Calculated properties

C15 CaIr₂, neutral B interstitial (Bᵢ), supercell of 24 atoms by r²SCAN → density of states within about 0.4 eV of the Fermi energy 0.680 states/eV per atom
Cu₂AgSn [Fm-3m] by r2SCAN+rVV10 → density of states within about 0.4 eV of the Fermi energy 0.205 states/eV per atom
B2 CoAl [Pm-3m], neutral Al vacancy, 32-atom cell by PBEsol (remark: doubtful: the average over energy may be far from the value at the Fermi level itself, and can even change the other way) → density of states within about 0.4 eV of the Fermi energy 0.412 states/eV per atom
Hf2ZrTaO8 [Amm2], neutral Ta interstitial, 24-atom cell by PBEsol (remark: doubtful) → density of states within about 0.4 eV of the Fermi energy 0.282 states/eV per atom
TaWS2Se2 [P3m1] by rev-vdW-DF2 → density of states within about 0.4 eV of the Fermi energy 0.355 states/eV per atom
CaMn₂Sb₂ [P-3m1], (0001) biaxial strain ε_∥ = -2.4%, ordered-cell indexing by r²SCAN (remark: doubtful) → density of states within about 0.4 eV of the Fermi energy 0.185 states/eV per atom
Si₂GeC [P-4m2] by PBEsol → density of states within about 0.4 eV of the Fermi energy 0.197 states/eV per atom
Ga2Al2N3As [Cm] by r²SCAN → density of states within about 0.4 eV of the Fermi energy 0.043 states/eV per atom
Hf₂Si₂PI [P4mm] by PBE → density of states within about 0.4 eV of the Fermi energy 0.278 states/eV per atom
ThGeSe [I4/mmm], neutral Se-site vacancy (VSe), supercell of 30 atoms by LAK (remark: doubtful) → density of states within about 0.4 eV of the Fermi energy 0.247 states/eV per atom
ordered Hf₀.₆Ti₀.₄N [Immm] by PBE → density of states within about 0.4 eV of the Fermi energy 0.408 states/eV per atom
Ti₂AlSi₂Ge [C2] by PBE → density of states within about 0.4 eV of the Fermi energy 0.554 states/eV per atom
TaNbAl6 [C2/m], neutral Ta-on-Al antisite (next to 8 Al, 3 Nb and 1 Ta), 24-atom cell by PBE → density of states within about 0.4 eV of the Fermi energy 0.310 states/eV per atom
ordered Sn₀.₂₅Ge₀.₇₅ [P6₃mc] by PBE → density of states within about 0.4 eV of the Fermi energy 0.098 states/eV per atom
Hf2Zr2MoC5 [R-3m], neutral C vacancy (next to 3 Hf and 3 Mo), 30-atom cell by PBEsol (remark: doubtful: the k-mesh, or the interpolation on it, may be too coarse) → density of states within about 0.4 eV of the Fermi energy 0.235 states/eV per atom
Ta₃CN₂ [Pmm2], neutral Ta-site vacancy (VTa) (site 3 of 4), supercell of 24 atoms by PBEsol → density of states within about 0.4 eV of the Fermi energy 0.338 states/eV per atom
ordered Hf₀.₂₅Zr₀.₇₅C [Cmmm], with -2.4% equibiaxial strain applied parallel to (110) by PBE → density of states within about 0.4 eV of the Fermi energy 0.148 states/eV per atom
MnCoNi₆ [P4/mmm], neutral antisite Ni on the Mn sublattice (NiMn), supercell of 32 atoms by PBE → density of states within about 0.4 eV of the Fermi energy 1.258 states/eV per atom, spin polarisation near the Fermi level -56.73 %, total spin moment per cell 33.78 μB, maximum local spin moment 3.288 μB
Heusler LiPd₂Ge, neutral Pd-site vacancy (VPd), supercell of 32 atoms by PBEsol → density of states within about 0.4 eV of the Fermi energy 0.390 states/eV per atom
WMoGeSi3 [P4mm] by PBE → density of states within about 0.4 eV of the Fermi energy 0.161 states/eV per atom
YAl₂ [Fd-3m], substitutional Zr impurity at the Y site (ZrY), 1/8 substitution by PBE → density of states within about 0.4 eV of the Fermi energy 0.492 states/eV per atom
Ta₅NbN₃ [Cm], neutral antisite Nb on the Ta sublattice (NbTa) (site 3 of 3), supercell of 27 atoms by LDA → density of states within about 0.4 eV of the Fermi energy 0.378 states/eV per atom
ordered Si₂.₅Ge₀.₅C₂ [Cm] by LDA → density of states within about 0.4 eV of the Fermi energy 0.094 states/eV per atom
ordered Ta₀.₇₅Nb₀.₂₅Se₂ [P-6m2] by PBE+D3(BJ) → density of states within about 0.4 eV of the Fermi energy 0.547 states/eV per atom
MnP-type FeP, neutral Fe-site vacancy (VFe), supercell of 32 atoms by PBEsol → density of states within about 0.4 eV of the Fermi energy 0.477 states/eV per atom, spin polarisation near the Fermi level -4.24 %, total spin moment per cell 1.252 μB, maximum local spin moment 0.598 μB
NbVC [P3m1], neutral B interstitial (Bᵢ), supercell of 27 atoms by r²SCAN → density of states within about 0.4 eV of the Fermi energy 0.458 states/eV per atom
ZrGeS3Se [P3m1] by LDA → density of states within about 0.4 eV of the Fermi energy 0.157 states/eV per atom
ReO₃ [P6₃22], substitutional vanadium impurity at the Re site, 1-in-6 doping, with +1.5% equibiaxial strain parallel to (0001) by PBE → density of states within about 0.4 eV of the Fermi energy 0.266 states/eV per atom
Th₂Ga [I4/mcm], neutral Th-site vacancy (VTh), supercell of 24 atoms by r²SCAN → density of states within about 0.4 eV of the Fermi energy 1.073 states/eV per atom
CoPd [P3m1] by PBEsol → density of states within about 0.4 eV of the Fermi energy 1.048 states/eV per atom, spin polarisation near the Fermi level -63.85 %, maximum local spin moment 1.938 μB [experimental value: CoPd (alloy, Fm-3m): ordered moment = 2 μB (for Co, neutron diffuse scattering)]
RuCoPdNiSi₈ [Cm] by PBEsol → density of states within about 0.4 eV of the Fermi energy 0.276 states/eV per atom
CuAl2-type Ta₂Ni, substitutional Mn impurity at the Ni site (MnNi), 1/8 substitution by PBEsol → density of states within about 0.4 eV of the Fermi energy 0.928 states/eV per atom